DFT results

compound	symmetry	system	lab value	functional	remark	result
antiperovskite GaNi3C	-	-	-	hybrid DFT (HSE06)	-	mean atomic volume 10 Å³ per atom
AlSc2Y3N6	Pmm2, no. 25	-	-	MACE-MPA-0 (machine-learned potential)	-	mean atomic volume 13 Å³ per atom
YNaK2Cl6	R-3, no. 148	-	-	hybrid DFT (HSE06)	-	a-axis length 7.517 angstrom; unit-cell parameter c 18.20 angstrom; density 2.253 g/cc; average nearest-neighbor distance 2.753 angstrom; shortest Na nearest-neighbour distance 2.814 angstrom; distance from Na to its farthest first-shell neighbor 2.814 angstrom
WSSe	P-3m1, no. 164	-	-	PET-OMAD-S+D3(BJ) (machine-learned potential)	-	mean atomic volume 18 Å³ per atom
PbGeSi4N8	I-4, no. 82	-	-	GFN1-xTB (tight binding)	without LO-TO splitting	highest-frequency Γ mode without LO–TO splitting 870 cm⁻¹
Cu2Sb-type manganese aluminum germanide	P4/nmm, no. 129	-	ordered moment 1.4 μB (powder, for Mn, neutron diffraction), magnetic anisotropy constant 0.65 MJ/m³ (tetragonal)	DFT (PBEsol)	-	near-Fermi-level density of states (DOS, window half-width ≈ 0.2 eV) 0.575 states/eV per atom; spin polarization near the Fermi level -46.95 %; max. atomic spin moment m_s 1.783 μ_B; E_MAE (easy axis > 0) 0.078 meV per atom; volumetric magnetocrystalline anisotropy K_mc (positive for easy axis, negative for easy plane) 0.868 MJ/m³; M_orb for the most magnetic atomic species 0.020 μ_B
CrMn2ZnO6	R3, no. 146	(0001) in-plane biaxial strain of -0.75%	-	DFT (r2SCAN)	-	a-axis length 4.951 angstrom; unit-cell parameter c 13.66 angstrom; density 5.553 g/cc; average nearest-neighbor distance 1.930 angstrom; shortest Mn nearest-neighbour distance 1.916 angstrom; distance from Mn to its farthest first-shell neighbor 2.026 angstrom
SnZnS3	R-3, no. 148	-	-	DFT (PBEsol)	-	m_e* 0.14 m0
C12H10CuN12	P-1	-0.75% biaxial strain in the (001) plane	-	r2SCAN+D4	doubtful	hole conductivity effective mass (directional harmonic mean) 3.667 m0
GaTlO2	Ima2, no. 46	-	-	mBJ	-	computed direct gap E_g,dir 3.422 eV
HP1-silicon(IV) sulfide	-	uniaxial strain ∥ [001]: -2.4%	-	r2SCAN+D3(BJ)	-	hole conductivity effective mass (directional harmonic mean) 1.363 m0; total energy per atom referenced to zero strain 2.372 meV per atom; uniaxial stress (tension positive) -1.322 GPa
Ge2Sb2Se5	P-3m1	-1% uniaxial strain along [1-100]	-	optB88-vdW	-	computed band gap 0.0 eV
sodium sulphite (Na2SO3)	P21/c, no. 14	at the lattice parameters of Ag2SO3	-	hybrid DFT (HSE06)	-	computed direct gap E_g,dir 6.564 eV
GdCdGa	P63/mmc	-	-	SevenNet-l3i5 (machine-learned potential)	-	C44 28.85 GPa; VRH Poisson's ratio 0.306; v_L (polycrystal) 3.479 km s⁻¹; polycrystalline shear wave velocity 1.840 km s⁻¹; Debye temperature from elastic constants 215.1 K
Lu5CSe4	I4/m, no. 87	-	-	DFT (r2SCAN)	-	near-Fermi-level density of states (DOS, window half-width ≈ 0.2 eV) 0.410 states/eV per atom; VRH shear modulus G 52.38 GPa; Hill-averaged Young's modulus 131.3 GPa; VRH Poisson's ratio 0.253; v_L (polycrystal) 4.067 km s⁻¹; polycrystalline shear wave velocity 2.338 km s⁻¹
NiCo2Fe3Mn6	Cm, no. 8	+1.5% biaxial strain in (001), no Poisson relaxation	-	MEAM (force field)	-	total energy per atom referenced to zero strain 5.795 meV per atom; average in-plane stress (tensile positive) 5.039 GPa
Ti4GeC2P	P-6m2	+1% uniaxial strain along [11-20]	-	DFT (PBEsol)	-	near-Fermi-level density of states (DOS, window half-width ≈ 0.2 eV) 0.387 states/eV per atom; total energy per atom referenced to zero strain 1.023 meV per atom; uniaxial stress (tension positive) 2.590 GPa
V6Cr5Al	Immm	-	-	hybrid DFT (HSE06)	-	computed band gap 0.0 eV
Sn3Al3Rh4Ir2	Pmmm, no. 47	-	-	HSE03+SOC	-	near-Fermi-level density of states (DOS, window half-width ≈ 0.4 eV) 0.304 states/eV per atom
Sn3Cu7Pd2	Imm2, no. 44	-	-	DFT-LDA	-	near-Fermi-level density of states (DOS, window half-width ≈ 0.4 eV) 0.317 states/eV per atom
Sr2PdPtAu2Al4	Amm2	-	-	DFT (PBEsol)	-	near-Fermi-level density of states (DOS, window half-width ≈ 0.2 eV) 0.520 states/eV per atom
Sn4GaMg3	Pmmm, no. 47	(001) in-plane biaxial strain of -0.5%	-	SevenNet-l3i5 (machine-learned potential)	-	mean atomic volume 24 Å³ per atom
Co4Al3Ni	Immm	-	-	EAM (force field)	-	mean atomic volume 13 Å³ per atom
CoAgRu	Pmm2, no. 25	-	-	DFT (r2SCAN)	-	ΔH_f 0.4 eV atom⁻¹
Ag3Ti	I4/mmm, no. 139	-	-	CHGNet 0.3.0 (machine-learned potential)	-	C44 46.81 GPa; VRH Poisson's ratio 0.369; v_L (polycrystal) 4.319 km s⁻¹; polycrystalline shear wave velocity 1.970 km s⁻¹; Debye temperature from elastic constants 253.7 K
Tl6Zr	Fm-3m, no. 225	at the lattice parameters of ZrIn6	-	OFR2	doubtful	near-Fermi-level density of states (DOS, window half-width ≈ 0.2 eV) 0.434 states/eV per atom
YLaAsSb	R3m, no. 160	-	-	DFT (r2SCAN)	-	bulk modulus K 66 GPa
ReSnS4	C2/m, no. 12	at the lattice parameters of SnReSe4	-	rVV10	-	total magnetic moment per atom 0.2 μ_B/atom
Al4Co3Pt	P4/mmm, no. 123	-	-	DFT (r2SCAN)	-	near-Fermi-level density of states (DOS, window half-width ≈ 0.2 eV) 0.289 states/eV per atom; VRH shear modulus G 119.1 GPa; Hill-averaged Young's modulus 298.5 GPa; C11 383.4 GPa; C12 82.57 GPa; C13 149.5 GPa
C14H24Pb2	C2/m	-	-	HSE06+D3	-	density 2.265 g/cc; average nearest-neighbor distance 1.149 angstrom; a-axis length 14.61 angstrom; lattice constant b 10.99 angstrom; unit-cell parameter c 5.836 angstrom; cell angle beta (conventional cell) 108.2 °
Ca2CPNIBr	Pm, no. 6	-	-	vdW-DF-C09	-	computed direct gap E_g,dir 2.727 eV
Ni12Pd3Mn	P4/mmm, no. 123	-	-	HISS	-	total magnetic moment per atom 1.0 μ_B/atom